Calculated properties

manganese titanium oxide (MnTi₂O₄) in I4₁/a / r²SCAN+U+rVV10 / cell volume per atom 11.5 Å3/atom
cubic carbon nitride, spin polarization neglected / r²SCAN / cell volume per atom 5.7 Å3/atom
FeMo(SO₄)₃ in R3̄ / HSE06 / cell volume per atom 13.6 Å3/atom
MnCrO₄ (manganese chromate) in Pca2₁ / r²SCAN+U / cell volume per atom 9.8 Å3/atom; vs measured: MnCrO4 (Cmcm): volume 12.84 Å³/atom (298 K, diffraction)
Dy-Pd-Ga compound DyPd₂Ga in Pnma / PBE / cell volume per atom 18.5 Å3/atom
cesium strontium fluoride (Cs₂SrF₄) in Cmcm / PBEsol / cell volume per atom 23.3 Å3/atom
nickel cobalt fluoride (Ni₂CoF₆) in P4₂/mnm / r²SCAN+U / cell volume per atom 11.3 Å3/atom
zinc beryllium nitride (ZnBe₂N₂) in Amm2 / HSE06 / cell volume per atom 9.2 Å3/atom
radium yttrium tantalum oxide (Ra₂YTaO₆) in Fm3̄m / r²SCAN / cell volume per atom 15.6 Å3/atom
AgHgF4 in I4/mcm / r²SCAN / cell volume per atom 14.0 Å3/atom
TmP (thulium phosphide) in Fm3̄m / PBE / cell volume per atom 21.7 Å3/atom
MgSO₄ (magnesium sulfate) in Cmcm / HSE06 / cell volume per atom 12.2 Å3/atom; vs measured: volume 10.96 Å³/atom (4 K, diffraction)
nickel iron chloride (Ni₂FeCl₆) in P4₂/mnm / r²SCAN+U / cell volume per atom 20.2 Å3/atom
Li₆NH₃ in C2/c / PBE / cell volume per atom 10.6 Å3/atom
Sb2OS2 in P21/c / r²SCAN+D4 / cell volume per atom 22.2 Å3/atom; vs measured: Sb2OS2 (P-1): volume 22.01 Å³/atom (diffraction)
(H3O)AlF4 in P21 / r²SCAN+rVV10 / cell volume per atom 9.3 Å3/atom
silver palladium bromide (Ag₂PdBr₄) in C2/m / r²SCAN+rVV10 / cell volume per atom 25.7 Å3/atom
Nb-Fe-Be compound NbFeBe₄ in Cmmm / r²SCAN / cell volume per atom 10.1 Å3/atom
Ag₂S (silver sulfide) in P42₁2 / r²SCAN+D4 / cell volume per atom 20.9 Å3/atom; vs measured: Ag2S (P21/c): volume 18.95 Å³/atom (diffraction)
scandium copper silicide (ScCuSi) in Pnma / r²SCAN / cell volume per atom 15.5 Å3/atom
PtBr₄ (platinum(IV) bromide) in P2/c / r²SCAN+D4 / cell volume per atom 28.2 Å3/atom
Eu₂C₆HS in P3m1 / r²SCAN / cell volume per atom 13.0 Å3/atom
chromium vanadium oxide (CrVO₃) in P1 / r²SCAN+rVV10 / cell volume per atom 9.7 Å3/atom
YI in P-6m2 / r²SCAN+rVV10 / cell volume per atom 28.8 Å3/atom
ordered Ga₀.₂Al₀.₈As in Cc / r²SCAN+rVV10 / cell volume per atom 22.7 Å3/atom
barium nickel iron oxide (Ba₃NiFe₂O₉) in P6₃mc / r²SCAN / cell volume per atom 12.5 Å3/atom
zinc iron indium oxide (Zn₂FeInO₅) in P6₃/mmc / r²SCAN+U / cell volume per atom 11.9 Å3/atom
barium niobium oxide (Ba₂Nb₅O₈) in P4/mmm / r²SCAN / cell volume per atom 14.1 Å3/atom
SrFeO₄ (strontium ferrate(VI)) in I4₁/a / r²SCAN / cell volume per atom 13.7 Å3/atom
rubidium tantalum selenide (RbTaSe₃) in Cmc2₁ / HSEsol / cell volume per atom 28.5 Å3/atom
ZrNbP in Pnma / PBE / cell volume per atom 17.1 Å3/atom; vs measured: volume 17.08 Å³/atom (diffraction)
thallium molybdenum selenide (Tl₂MoSe₄) in Pnma / r²SCAN+rVV10 / cell volume per atom 30.0 Å3/atom